Within GW (G₀W₀@PBEsol), HfNiSi in F-43m (+2.25% uniaxial strain along [001]) is found to have a calculated band gap of 1.17 eV. ordered GaP0.6As0.4 in R3m was studied in GFN1-xTB (tight binding), where its shear modulus (Hill average) equals 35.14 GPa, its Young's modulus (Hill average) equals 89.07 GPa, its elastic constant C11 equals 115.9 GPa, its elastic constant C12 equals 42.04 GPa, its elastic constant C13 equals 33.65 GPa and its elastic constant C33 equals 123.9 GPa. Within PBE, ordered Mg0.25Hg0.75S0.75Se0.25 in Pm is found to have a volume of 26.9 Å³ per atom. A sheet of aluminum nitride (uniaxial ε = +0.8% along the shortest lattice translation) was studied in PBE, where its electron affinity equals 2.44 eV. Ca2BiBr in P-6m2 was studied in PET-OMat-S (machine-learned potential) (remark: without LO-TO splitting), where its top optical phonon equals 224 cm⁻¹. Within LDA, HfTi2VO8 in Imm2 is found to have a density of states within about 0.4 eV of the Fermi level of 0.307 states/eV per atom, a spin polarisation near the Fermi level of 84.80 % and a largest spin moment on one atom of 0.733 μB. Within PBE, disilicon dinitride oxide in Cmc21 (biaxially strained by -1.5% in the (010) plane) is found to have a lattice constant a of 8.831 Å, a lattice constant b of 5.588 Å, a lattice constant c of 4.824 Å, a density of 2.795 g/cm³, a mean distance to the nearest neighbour of 1.669 Å and a shortest distance from O to its first shell of neighbours of 1.633 Å. Experiment gives Si2N2O (Cmc21) a = 8.871, b = 5.491, c = 4.85 Å (diffraction, on the paper's own axes). Experiment gives unstrained Si2N2O (Cmc21) a density of 2.8 g/cm³ (theoretical (fully dense) density). Within GFN1-xTB (tight binding), GeSi2 in P-3m1 (biaxially strained by -1.2% in the (0001) plane) is found to have a volume of 22.3 Å³ per atom. Within PBEsol, Heusler MnFe2Si (uniaxial strain ∥ [111]: -2.4%) is found to have a lattice constant a of 5.497 Å, a density of 7.792 g/cm³, a mean distance to the nearest neighbour of 2.329 Å, a shortest distance from Mn to its first shell of neighbours of 2.340 Å, a longest distance from Mn to its first shell of neighbours of 2.393 Å and a mean transverse strain of 0.543 %. Experimentally, unstrained MnFe2Si (Fm-3m) has a = 5.59 Å (diffraction). ordered CuIn0.5Al0.5Se2 in P-3m1 (uniaxial strain ∥ [11-20]: +1.5%) was studied in LDA, where its volume equals 23.4 Å³ per atom. Within PBE, ordered SnSe0.25S0.25Te0.5 in P2/m is found to have a shear modulus (Hill average) of 29.62 GPa, a Young's modulus (Hill average) of 73.08 GPa, a Poisson's ratio (Hill average) of 0.234, a longitudinal speed of sound in a polycrystal of 3.819 km/s, a transverse speed of sound in a polycrystal of 2.252 km/s and an elastic Debye temperature of 239.4 K. YRuB in P-62m was studied in PET-MAD-S 1.6 (machine-learned potential), where its lowest optical phonon at the zone centre (negative if imaginary) equals -65.21 cm⁻¹. Nb2Si3C5 in R3m was studied in PBEsol, where its volume equals 11.7 Å³ per atom. K5AuO2I2 in Pbam (at 1 GPa) was studied in PBEsol (remark: doubtful: the result may have an error that comes from the set-up or the analysis), where its hole mass (harmonic mean over directions) equals 6.192 m_e. Within GFN1-xTB (tight binding), ordered AlP0.5As0.5 in P3m1 (uniaxial strain ∥ [0001]: +2%) is found to have an energy relative to the unstrained cell of 2.916 meV/atom and a uniaxial stress, positive in tension of 2.161 GPa. stannic oxide in P6322 was studied in HSE06@PBE, where its calculated smallest direct gap equals 3.633 eV. Measurements on SnO2 (P42/mnm) find a band gap of 3.5 eV (approximate). Within GW (G₀W₀@PBEsol), InAgSi2O6 in I-42m (at 12 GPa) is found to have a calculated smallest direct gap of 2.909 eV. Within vdW-DF, a sheet of GeBiSbS4 (+4% uniaxial strain in its plane, at right angles to a shortest lattice vector) is found to have an energy relative to the unstrained cell of 6.934 meV/atom and a uniaxial stress, positive in tension of 2.716 N/m. Within PBEsol, copper (remark: doubtful) is found to have a longitudinal speed of sound in a polycrystal of 5.201 km/s, a transverse speed of sound in a polycrystal of 2.559 km/s and an elastic Debye temperature of 381.3 K. In experiments on it, the longitudinal speed of sound is 5010 m/s (298 K, rolled), the transverse speed of sound is 2325 m/s, or 2.325 km/s (fcc) and the Debye temperature is 344 K (calorimetric, limit T to 0 K). Within SevenNet-0+D3(BJ) (machine-learned potential), Lu2InN3 in Immm is found to have a bulk modulus of 157 GPa. ZrWSi2 in Pmmm was studied in vdW-DF-cx (remark: doubtful: the k-mesh, or the interpolation on it, may be too coarse), where its density of states within about 0.2 eV of the Fermi level equals 0.551 states/eV per atom. Zr2CN in P3m1 was studied in r2SCAN+rVV10 (remark: doubtful: it includes the strain energy of another functional's geometry), where its energy relative to the P-3m1 order equals -18.97 meV/atom. Within r2SCAN, CsAlCrO4 in Imm2 is found to have a net moment of 0.00 μB per atom. Within PBE, ruthenium metal (biaxially strained by -0.8% in the (10-10) plane) (remark: without LO-TO splitting) is found to have a top optical phonon of 268 cm⁻¹. Within SevenNet-l3i5 (machine-learned potential), NaBiHf2O6 in Fm-3m is found to have a lowest optical phonon at the zone centre (negative if imaginary) of -266.8 cm⁻¹. A sheet of HfSSe was studied in LDA, where its mean distance to the nearest neighbour equals 2.543 Å, its height between the outermost atoms equals 3.184 Å, its lattice constant a equals 3.621 Å, its lattice constant b equals 6.263 Å and its mean distance from the Hf site to its 6 nearest neighbours equals 2.572 Å. GaAl4As5 in Cm was studied in PBEsol, where its energy of formation equals -0.41 eV per atom. Within PBEsol, ordered Zr0.25Ti0.75O2 in Cm (+3% (010) biaxial strain, out-of-plane dimension fixed) is found to have a mean electron mass of 0.83 electron masses. zinc sulphide in P6422 was studied in Stillinger-Weber (force field) (remark: doubtful: it relaxed to a cell whose proportions differ from the given one's by over 8%), where its volume equals 18.5 Å³ per atom. Experiment gives ZnS (8-layer polytype, P63mc) a volume of 19.71 Å³/atom (diffraction). NbW3Se8 in Imm2 (biaxially strained by +1% in the (010) plane) was studied in GFN1-xTB (tight binding), where its calculated band gap equals 0.00 eV. silver aluminium telluride in R3m was studied in PBE, where its volume equals 32.1 Å³ per atom. As measured, AgAlTe2 (I-42d) has a volume of 29.31 Å³/atom (diffraction). Within r2SCAN, TaNb2P3 in Cm is found to have a density of states within about 0.2 eV of the Fermi level of 0.172 states/eV per atom.